Task: estimate the HSE result for BeS (space group P42/mnm).
Answer: theoretical smallest direct gap 4.972 eV

Q: What does M06-SX give for O1-NiO2 (space group P-3m1) (uniaxial strain ε = -1.6% along [1-100])?
A: The theoretical smallest direct gap is 3.368 eV.

In experiments on unstrained MgSiAs2 (I-42d), the optical gap is 1.83 eV (at an unstated temperature).
Task: estimate the r²SCAN result for chalcopyrite MgSiAs2 (space group I-42d) (+1.8% [001]/[100] shear strain).
Answer: theoretical smallest direct gap 1.505 eV

Task: estimate the HSE result for ordered AlP0.25As0.75 (space group Amm2) (pressurized to 6 GPa).
Answer: theoretical smallest direct gap 1.976 eV

Task: estimate the HSE result for GaAlAsSb (space group Pmm2) ((001)-plane biaxial strain: -1.6%).
Answer: theoretical smallest direct gap 1.038 eV

Q: What does SCAN give for SrGe2Se3 (space group P-3m1)?
A: The theoretical smallest direct gap is 0.999 eV.

Task: estimate the SCAN+rVV10 result for SiTe (space group Cmc21).
Answer: theoretical smallest direct gap 0.714 eV

As measured, Hf3N4 (cubic (c-Hf3N4), I-43d) has a band gap of 1.8 eV.
Task: estimate the Hartree-Fock+SOC result for Hf3N4 (space group Pnma).
Answer: theoretical smallest direct gap 8.663 eV

Experimentally, unstrained KTaO3 (Pm-3m) has a smallest direct gap of 4.15 eV (295 K, spectroscopic ellipsometry).
Task: estimate the DD-r2SCANH result for KTaO3 (space group Pm-3m) ((110)-plane biaxial strain: -1.5%).
Answer: theoretical smallest direct gap 4.612 eV

Q: What does LDA (VWN) give for As2S2Te (space group R3m) (fixed Sb2S2Te cell)?
A: The theoretical smallest direct gap is 0.617 eV.

Measurements on CuSbS2 (Pnma) find a smallest direct gap of 1.41 eV (orthorhombic chalcostibite, powder, UV-VIS-NIR diffuse reflectance).
Q: What does WC give for chalcostibite CuSbS2?
A: The theoretical smallest direct gap is 0.781 eV.

Experiment gives unstrained LaSeF (P4/nmm) a band gap of 2.2 eV.
Task: estimate the HSE result for LaSeF (space group R-3m) (fixed LaSF cell).
Answer: theoretical smallest direct gap 3.598 eV

Task: estimate the BEEF-vdW result for SiBr2Cl (space group C2/m).
Answer: theoretical smallest direct gap 4.146 eV

Experimentally, Cd0.25Zn0.75Se (alloy, F-43m) has a band gap of 2.46 eV (film, 15 K, photoluminescence).
Q: What does LDA+U give for ordered Cd0.25Zn0.75Se (space group R3m) (pressurized to 3 GPa)?
A: The theoretical smallest direct gap is 0.741 eV.

Task: estimate the GLLB-SC result for B2PAs (space group P-4m2) ((100)-plane biaxial strain: -0.75%).
Answer: theoretical smallest direct gap 1.692 eV

Q: What does HSE give for Tl3TeBr (space group C2/m)?
A: The theoretical smallest direct gap is 1.307 eV.

Q: What does WC give for NaCaIrH6 (space group F-43m)?
A: The theoretical smallest direct gap is 3.337 eV.

Q: What does r²SCAN give for InGa3P2As2 (space group R3m) (+2.25% [0001]/[1-100] shear strain)?
A: The theoretical smallest direct gap is 0.621 eV.

Task: estimate the MGGAC result for Hf2CN4 (space group P-3m1) (+1% uniaxial strain along [0001]).
Answer: theoretical smallest direct gap 3.351 eV

Measurements on BeO (P63mc) find a band gap of 10.6 eV.
Task: estimate the HISS result for β-BeO.
Answer: theoretical smallest direct gap 10.36 eV

Q: What does DD-r2SCANH give for LiBiS2 (space group R-3m)?
A: The theoretical smallest direct gap is 2.209 eV.

Q: What does HISS give for NaRhTe2 (space group R-3m)?
A: The theoretical smallest direct gap is 1.695 eV, the directionally averaged hole effective mass (harmonic mean) is 0.435 m0, the VRH shear modulus G is 24.95 GPa, the Young's modulus E in the Hill approximation is 63.79 GPa, the elastic modulus C11 is 117.5 GPa and the elastic modulus C12 is 36.70 GPa.

As measured, H2 (P63/mmc) at ambient pressure has a band gap of 14.5 eV (vacuum-ultraviolet absorption).
Q: What does PBEsol+D3 give for H (space group Pa-3) (pressurized to 1 GPa)?
A: The theoretical smallest direct gap is 9.126 eV.

Task: estimate the HSE result for CsSrH2F (space group P4/mmm) (+3% biaxial strain in the (001) plane).
Answer: theoretical smallest direct gap 3.842 eV

Task: estimate the HSE result for Au2MgSiSe2Te2 (space group C2).
Answer: theoretical smallest direct gap 2.348 eV

Q: What does HSE give for In5GaAs3PSb2 (space group P1)?
A: The theoretical smallest direct gap is 0.322 eV.

In the lab, SiO2 (P42/mnm) at ambient pressure shows an optical gap of 8.75 eV (single crystal, 290 K, optical absorption threshold).
Task: estimate the LDA result for SiO2 (space group R32) (pressurized to 10 GPa).
Answer: theoretical smallest direct gap 5.410 eV

Task: estimate the DD-RSH-CAM result for SrZn2F6 (space group P-31m) (uniaxial strain ε = +1% along [1-100]).
Answer: theoretical smallest direct gap 11.91 eV

Task: estimate the SCAN result for GaVO4 (space group I-4) (pressurized to 2 GPa).
Answer: theoretical smallest direct gap 3.898 eV

Q: What does HSE give for ordered Rb0.5K0.5O (space group C2/c) (uniaxial strain ε = +1.5% along [001])?
A: The theoretical smallest direct gap is 3.710 eV, the strain energy is 0.471 meV per atom and the applied uniaxial stress (σ > 0 for tension) is 0.490 GPa.

Task: estimate the MN15 result for KSeO2F (space group P21/m) (uniaxial strain ε = -0.8% along [100]).
Answer: theoretical smallest direct gap 7.200 eV

Q: What does r2SCAN50 give for Ba2Ag5LaSe5S (space group Cm) (+1% biaxial strain in the (010) plane, other dimensions held)?
A: The theoretical smallest direct gap is 4.558 eV.